BaB2S4 [Cc, no. 9]
functional: HSE06
calculated lowest direct bandgap: 3.69 eV
calculated fundamental gap including spin–orbit effects: 3.59 eV

cadmium zinc sulfide CdZn2S3 [Cc, no. 9]
functional: HSE06
calculated lowest direct bandgap: 2.87 eV
calculated fundamental gap including spin–orbit effects: 2.85 eV

Sr4CaO5 [I4/m]
functional: HSE06
calculated lowest direct bandgap: 4.98 eV

Ca2Ga2GeO7 [P21]
functional: HSE06
calculated lowest direct bandgap: 5.11 eV
calculated fundamental gap including spin–orbit effects: 5.00 eV
ρ: 4.12 g cm⁻³
decomposition energy ΔEd (compound minus competing phases): 23 meV atom⁻¹

CaRhTeO6 [P312, no. 149]
functional: HSE06
calculated lowest direct bandgap: 1.74 eV
calculated fundamental gap including spin–orbit effects: 1.65 eV

rubidium tantalum nickel sulfide Rb2TaNiS4 [C2/c, no. 15]
functional: HSE06
calculated lowest direct bandgap: 2.58 eV
calculated fundamental gap including spin–orbit effects: 2.55 eV

Mg7Si8O22(O2) [C2/m, no. 12]
functional: r²SCAN
calculated lowest direct bandgap: 4.02 eV

strontium cerium oxide Sr2CeO4 [Pbam, no. 55]
functional: HSE06
calculated lowest direct bandgap: 4.27 eV
calculated fundamental gap including spin–orbit effects: 4.04 eV

lanthanum bismuth copper sulfide La2BiCuS5 [Pnma, no. 62]
functional: HSE06
calculated lowest direct bandgap: 1.70 eV
calculated fundamental gap including spin–orbit effects: 1.59 eV

sodium tungsten oxide Na2WO4 [Fd-3m, no. 227]
functional: HSE06
calculated lowest direct bandgap: 6.76 eV

α-quartz-type GaAsO4 [P3121, no. 152]
functional: r²SCAN
calculated lowest direct bandgap: 4.20 eV

lanthanum niobium oxide LaNbO4 [I41/a, no. 88]
functional: HSE06
calculated lowest direct bandgap: 5.93 eV
ρ: 5.80 g cm⁻³
decomposition energy ΔEd (compound minus competing phases): -84 meV atom⁻¹
lab value: LaNbO4 (C2/c): optical gap = 4.35 eV (from a fit that allows for excitons, at an unstated temperature, by diffuse reflectance, on a powder); LaNbO4 (monoclinic, C2/c): density = 5.906 g/cm³ (powder, X-ray density, XRD unit cell)